DFT results

| compound | symmetry | functional | result | observed |
|---|---|---|---|---|
| Tl₂FeF₆ | P-1, triclinic | HSE06 | calculated lowest direct bandgap 1.94 eV | - |
| Sr₃AlP₃ | Cmce, orthorhombic | HSE06 | calculated lowest direct bandgap 1.79 eV; calculated fundamental gap including spin–orbit effects 1.79 eV | - |
| FrAt2 | C2/m | HSE06 | calculated lowest direct bandgap 1.43 eV; calculated fundamental gap including spin–orbit effects 1.14 eV; calculated minimum direct band gap with spin-orbit coupling 1.14 eV | - |
| elpasolite K₂NaInF₆ | - | HSE06 | calculated lowest direct bandgap 7.75 eV; calculated fundamental gap including spin–orbit effects 7.72 eV | - |
| SrY2O4 | Cmcm | GW (G0W0@r²SCAN) | calculated lowest direct bandgap 5.52 eV; Z_VBM 0.77; QP weight at the CBM 0.84; calculated fundamental gap including spin–orbit effects 5.44 eV; calculated minimum direct band gap with spin-orbit coupling 5.52 eV | SrY2O4 (Pnma): band gap 6.1 eV (vacuum-ultraviolet reflectance) |
| Tl3WO3F3 | R3 | HSE06 | calculated lowest direct bandgap 4.76 eV; calculated fundamental gap including spin–orbit effects 4.01 eV; calculated minimum direct band gap with spin-orbit coupling 4.41 eV | - |
| Ba₂La₃NpN₆ | C2/m, monoclinic | HSE06 | calculated lowest direct bandgap 0.43 eV | - |
| BaAsSe₂ | C2, monoclinic | HSE06 | calculated lowest direct bandgap 1.99 eV; calculated fundamental gap including spin–orbit effects 1.90 eV | - |
| InTiSbO₆ | P-31c, trigonal | HSE06 | calculated lowest direct bandgap 4.35 eV; calculated fundamental gap including spin–orbit effects 4.29 eV; calculated minimum direct band gap with spin-orbit coupling 4.35 eV | - |
| ZnIrNbO₆ | P4₂nm, tetragonal | HSE06 | calculated lowest direct bandgap 1.49 eV | - |
| Zn₃BeS₄ | R3m, rhombohedral | HSE06 | calculated lowest direct bandgap 3.83 eV; calculated fundamental gap including spin–orbit effects 3.81 eV | - |
| ordered Sr₀.₅Ca₀.₅O₂ | C2, monoclinic | HSE06 | calculated lowest direct bandgap 5.63 eV; calculated fundamental gap including spin–orbit effects 5.10 eV | - |
| BaSr₂UO₆ | Pc, monoclinic | HSE06 | calculated lowest direct bandgap 4.20 eV; calculated fundamental gap including spin–orbit effects 3.83 eV; calculated minimum direct band gap with spin-orbit coupling 3.85 eV | - |
| KFeHBP₂O₉ | P-1, triclinic | HSE06 | calculated lowest direct bandgap 4.19 eV | - |
| Y₂GeCl₂ | R-3m, rhombohedral | HSE06 | calculated lowest direct bandgap 1.03 eV; calculated fundamental gap including spin–orbit effects 0.44 eV | - |
| NiRhF₆ | R-3, rhombohedral | HSE06 | calculated lowest direct bandgap 2.21 eV | - |
| UVSe₃ | Pnma, orthorhombic | HSE06 | calculated lowest direct bandgap 1.19 eV | - |
| Rb3U4O12 | R-3m | HSE06 | calculated lowest direct bandgap 2.97 eV | - |
| LaAcMgO₄ | Cmcm, orthorhombic | HSE06 | calculated lowest direct bandgap 3.95 eV; calculated fundamental gap including spin–orbit effects 3.74 eV; calculated minimum direct band gap with spin-orbit coupling 3.81 eV | - |
| PtGeTe | Pca21 | HSE06 | calculated lowest direct bandgap 0.81 eV; calculated fundamental gap including spin–orbit effects 0.31 eV; calculated minimum direct band gap with spin-orbit coupling 0.71 eV | - |
| ScCrI₆ | P-31m, trigonal | HSE06 | calculated lowest direct bandgap 1.96 eV; calculated fundamental gap including spin–orbit effects 1.72 eV | - |
| RbHP2O6 | C2/c | HSE06 | calculated lowest direct bandgap 7.24 eV; calculated fundamental gap including spin–orbit effects 7.24 eV | - |
| SrNb2O6 | Pbam | HSE06 | calculated lowest direct bandgap 4.58 eV; calculated fundamental gap including spin–orbit effects 4.12 eV | SrNb2O6 (P21/c): band gap 4.18 eV (powder, UV-vis diffuse reflectance absorption edge) |
| Rb₃La₂CeO₆ | C2/m, monoclinic | HSE06 | calculated lowest direct bandgap 2.43 eV | - |